DFT results

Within r²SCAN+D3(BJ), At1 Br2 I1 (space group Cmc2_1) (at 4 GPa) is found to have a volume per atom of 31.8 Å3/atom.
Within HSE12s, Cu4 Gd1 Sc1 (space group P2_1/m) is found to have a theoretical bandgap of 0.00 eV.
Within PET-OMat-S (machine-learned potential), Mn1 Se4 Ta2 (space group C2/m) is found to have a frequency of the lowest Γ-point optical mode (negative values denote imaginary frequencies) of 78.96 1/cm.
Within HSE06, CoAu7 (space group I4/mmm) is found to have a formation enthalpy of -0.02 eV atom⁻¹.
Within PET-OMAD-S (machine-learned potential), C1 Hf2 In2 (space group R-3m) is found to have a volume per atom of 19.0 Å3/atom.
Within PBEsol, ordered SnS0.25Se0.5Te0.25 (space group I-4m2) is found to have a volume per atom of 27.0 Å3/atom.
C2H10N2Te5 (space group P2_12_12) was studied in HSE06+D3(BJ) (remark: doubtful: it includes the strain energy of another functional's geometry), where its formation enthalpy equals 0.08 eV atom⁻¹.
Within PBEsol+SOC, Cl2 Po1 (space group P4/mmm) (P4/mmm starting geometry) is found to have a theoretical bandgap of 0.00 eV.
Within PBEsol, PuRu3B2 (space group P6/mmm) is found to have a cell length a of 5.488 Å, a length of lattice vector c of 2.924 Å, a density of 12.39 g/cm^3 and a mean nearest-neighbour (NN) spacing of 2.284 Å.
Bi1 In1 Se6 Zn3 (space group R3) was studied in vdW-DF2 (remark: doubtful), where its hole eff. mass (directional harmonic avg.) equals 0.697 m₀.
Within HSE06, Cu1 F1 Pb1 Se1 (space group P4/nmm) is found to have a theoretical smallest direct gap of 2.015 eV and a hole eff. mass (directional harmonic avg.) of 0.821 m₀.
Co1 Cu1 S2 Y4 (space group Amm2) was studied in r2SCAN, where its D(E) averaged from about 0.2 eV below to about 0.2 eV above E_F equals 0.626 states/eV per atom.
Within r2SCAN, Cd3 S1 Sn1 Te3 (space group P3m1) (biaxially strained by +1.6% in the (11-20) plane, cell otherwise fixed) (remark: doubtful: the gap is so narrow that the bands may be crossed or inverted) is found to have a theoretical bandgap of 0.12 eV.
P1 Rh1 Y1 (space group I4_1md) was studied in PBEsol, where its volume per atom equals 18.0 Å3/atom.
hcp rhodium was studied in r2SCAN, where its cell length a equals 2.707 Å, its length of lattice vector c equals 4.354 Å and its average distance from the Rh site to its 12 nearest neighbors equals 2.693 Å.
Within PBEsol, Mo1 Ni1 Pt3 Si7 (space group Pmm2) is found to have a formation enthalpy of -0.39 eV atom⁻¹.
C2H4O2SSe (space group Pc) (-3% uniaxial deformation along [010], cell otherwise fixed) was studied in HSE06+D3 (remark: doubtful), where its hole eff. mass (directional harmonic avg.) equals 1.570 m₀.
Mg1 Pb3 Se4 (space group R-3m) (+1.5% strain applied along the [1-100] axis) was studied in r2SCAN, where its hole eff. mass (directional harmonic avg.) equals 0.178 m₀, its E_strain equals 1.051 meV atom⁻¹ and its σ_uniaxial (tensile > 0) equals 0.842 GPa.
Within HSE06, Ba1 Bi1 S3 (space group Pm-3m) is found to have a volume per atom of 28.0 Å3/atom.
Within r2SCAN, In2Te (space group Fmm2) (+3.6% shear strain between [100] and [010]) is found to have a D(E) averaged from about 0.2 eV below to about 0.2 eV above E_F of 0.286 states/eV per atom, a ⟨v_F⟩ of 7.060 10⁵ m/s, an E_strain of 2.917 meV atom⁻¹ and a stress in shear of 0.778 GPa.
lithium hexahydridoplatinate(IV) (space group Fm-3m) (-1% strain applied along the [110] axis) was studied in LDA, where its theoretical bandgap equals 2.27 eV.
Within PBEsol, Co1 Ir4 Zn1 (space group P4/mmm) (remark: doubtful) is found to have a magnetocrystalline anisotropy K per atom (K > 0 for an easy axis) of 0.181 meV atom⁻¹ and a K_MCA (> 0 for an easy axis) of 2.163 MJ/m³.
CSe2 (space group P42/mnm) (at 1 GPa) was studied in HSEsol, where its theoretical smallest direct gap equals 2.747 eV.
Experiment gives unstrained Cs2TeBr6 (Fm-3m) a volume of 35.71 Å³/atom (diffraction). vacancy-ordered double perovskite Cs2TeBr6 (space group Fm-3m) (-0.75% uniaxial strain along [001]) was studied in r2SCAN, where its volume per atom equals 37.5 Å3/atom.